* Se (selenium) (No. 152): r²SCAN+D3(BJ) theoretical smallest direct gap 1.297 eV [experiment: smallest direct gap 1.95 eV (at an unstated temperature)]
* Ga$_{3}$P$_{2}$Sb (No. 119), +1.6% biaxial strain in the (001) plane: HSE06 theoretical smallest direct gap 1.175 eV [experiment: Ga3P2Sb (alloy, F-43m): band gap 1.7 eV (film, spectroscopic ellipsometry)]